compound; symmetry; system; theory; calculated band gap [eV]; expt.
CrTiO4; I4_1/a; -; r²SCAN+U; 0.00; -
Fe2Ge2O3Cl8; P-3; -; r²SCAN+U+rVV10; 1.97; -
SbBrCl6; C2/m; -; G0W0 with spin-orbit coupling; 3.55; -
SbICl2; P-1; -; r²SCAN+rVV10; 2.88; -
Fe3AlO6; Pna2_1; -; r²SCAN+U; 2.44; -
Sc8N5; R-3m; -; DFT (r2SCAN); 0.00; -
ordered BaZr0.25Ti0.75B2O6; R-3c; -; hybrid DFT (HSE06); 4.34; -
InAlSi2S6; I4/mcm; -; hybrid DFT (HSE06); 2.76; -
YC; Pnma; -; r²SCAN+rVV10; 0.00; -
TiW7; P4/mmm; -; DFT (r2SCAN); 0.00; -
Pt2Ge3; P2_1/c; no spin; DFT (r2SCAN); 0.00; -
TlSe-type TlInTe2; -; -; G0W0 with spin-orbit coupling; 1.10; band gap 0.86 eV (indirect)
GeSe2; P-3m1; -; r²SCAN+rVV10; 0.00; GeSe2 (amorphous): optical gap 2.24 eV (298 K, approximate)
MgHf2O5; Cmcm; -; hybrid DFT (HSE06); 6.45; -
Ba(O2)Cl; P-4m2; -; hybrid DFT (HSE06); 2.15; -
LiAlO2; I-42d; -; hybrid DFT (HSE06); 6.97; -
Pb8O7S; Pm; -; r²SCAN+rVV10; 1.30; -
CoScZrO5; P-1; -; r²SCAN+U; 2.78; -
Mg3Be4ON4; R-3m; -; GW (G0W0@r²SCAN); 6.32; -
PbAuScO5; P42_12; no spin; r²SCAN+rVV10; 0.00; -
BaRu2O6; P-31m; -; hybrid DFT (HSE06); 2.19; -
FeAl; Imma; -; revTPSS; 0.00; FeAl (Pm-3m): band gap 0 eV (metallic, no gap)
ordered Na0.75Li0.25FeO3; R-3; -; hybrid DFT (HSE06); 2.62; -
Ba3MgTe4; P2/m; -; DFT (r2SCAN); 2.04; -
BaY3InSi2; Pm; -; DFT (r2SCAN); 0.00; -
CuHfO3; P-1; -; DFT (r2SCAN); 0.69; -
Cu(OH)Br; P2_1/c; -; r²SCAN+rVV10; 0.62; -
MgGeO3; R3c; -; DD-RSH-CAM with spin-orbit coupling; 6.14; MgGeO3 (Pbca): optical gap 5.68 eV (polycrystal, 295 K, diffuse reflectance)
Ni3Ga2As; P-6m2; -; DFT (r2SCAN); 0.00; -
FeInIrS5; P2/m; -; HSE06+D3; 1.19; -
BaC3P3O9NH10; P-1; -; hybrid DFT (HSE06); 7.58; -
BaV2F12; R-3m; -; hybrid DFT (HSE06); 4.97; -